Calculated properties

[r²SCAN+rVV10] Nb2W2CN3 (Pm), Mo(W) (next to 2 C and 4 N), 1 in 6: density of states N(E) averaged over approximately EF ± 0.4 eV = 0.213 states/eV per atom
[PBE+D3] LaAuAl3 (I4mm), neutral N interstitial, 25-atom cell: density of states N(E) averaged over approximately EF ± 0.4 eV = 0.337 states/eV per atom
[r²SCAN] WTiC2 (P-6m2), neutral V(Ti), 32-atom cell: density of states N(E) averaged over approximately EF ± 0.4 eV = 0.316 states/eV per atom
[r²SCAN] Ta3B4 (Immm), N(B) (9-fold site), 1 in 20: density of states N(E) averaged over approximately EF ± 0.4 eV = 0.258 states/eV per atom
[PBE] gamma-nickel: density of states N(E) averaged over approximately EF ± 0.4 eV = 1.545 states/eV per atom, spin polarisation in the vicinity of the Fermi level = -69.05 %, maximum site-projected spin moment = 0.652 μ_B; vs experiment: ordered moment = 0.62 μB (for Ni, neutron scattering)
[PBE] MgCu3S2Se2 (P3m1): density of states N(E) averaged over approximately EF ± 0.4 eV = 0.613 states/eV per atom
[PBEsol] normal spinel nickel aluminate (remark: doubtful): density of states N(E) averaged over approximately EF ± 0.4 eV = 0.422 states/eV per atom, spin polarisation in the vicinity of the Fermi level = -99.90 %
[r²SCAN] ordered Hf0.8Zr0.2N (Immm): density of states N(E) averaged over approximately EF ± 0.4 eV = 0.288 states/eV per atom
[r²SCAN] ordered Hf0.5Zr0.5 (P-6m2), neutral Hf(Zr), 36-atom cell: density of states N(E) averaged over approximately EF ± 0.4 eV = 0.860 states/eV per atom
[r²SCAN+rVV10] TaFe (Pm-3m): density of states N(E) averaged over approximately EF ± 0.4 eV = 0.696 states/eV per atom, spin polarisation in the vicinity of the Fermi level = 51.57 %, maximum site-projected spin moment = 1.584 μ_B
[r²SCAN] PtAs (P63/mmc), Ge substituting for As, 25% Ge: density of states N(E) averaged over approximately EF ± 0.4 eV = 0.421 states/eV per atom
[r²SCAN] W2C (P-31m), neutral B interstitial, 27-atom cell: density of states N(E) averaged over approximately EF ± 0.4 eV = 0.491 states/eV per atom
[PBEsol] LiHg (R-3m), neutral V(Li), 32-atom cell: density of states N(E) averaged over approximately EF ± 0.4 eV = 0.331 states/eV per atom
[AM05] Al2InB3Sb6 (Cm): density of states N(E) averaged over approximately EF ± 0.4 eV = 0.112 states/eV per atom
[PBE] RuCuAl2 (Amm2), neutral V(Ru) (next to 8 Al, 1 Cu and 5 Ru), 24-atom cell: density of states N(E) averaged over approximately EF ± 0.4 eV = 0.322 states/eV per atom
[LDA] CsCl-type VMn, neutral Vac(Mn), 32-atom cell (remark: doubtful: the average over energy may be far from the value at the Fermi level itself, and can even change the other way): density of states N(E) averaged over approximately EF ± 0.4 eV = 0.553 states/eV per atom
[r²SCAN] MnFePtNi5 (Immm): density of states N(E) averaged over approximately EF ± 0.4 eV = 0.524 states/eV per atom, spin polarisation in the vicinity of the Fermi level = -38.64 %, maximum site-projected spin moment = 3.576 μ_B
[PBE+D3(BJ)] TaMoSSe3 (P3m1) (remark: doubtful): density of states N(E) averaged over approximately EF ± 0.4 eV = 0.379 states/eV per atom
[PBEsol] scandium monotelluride (ScTe) (P63/mmc), neutral V(Te) (site 2 of 2), 32-atom cell: density of states N(E) averaged over approximately EF ± 0.4 eV = 0.696 states/eV per atom
[PBE] ordered Hf0.5Zr0.5W2 (F-43m): density of states N(E) averaged over approximately EF ± 0.4 eV = 0.479 states/eV per atom
[PBE] WMoTe4 (P21/m): density of states N(E) averaged over approximately EF ± 0.4 eV = 0.317 states/eV per atom
[PBE] SiC (P63/mmc), neutral Si-on-C antisite, 36-atom cell: density of states N(E) averaged over approximately EF ± 0.4 eV = 0.121 states/eV per atom
[LDA] TaWMo2Si8 (Pmmm), In substituting for Si (next to 4 Mo, 5 Si and 1 Ta), 12.5% In: density of states N(E) averaged over approximately EF ± 0.4 eV = 0.313 states/eV per atom
[PBE] tantalum disilicide (TaSi2) (P3112), Nb(Ta), 1 in 9: density of states N(E) averaged over approximately EF ± 0.4 eV = 0.305 states/eV per atom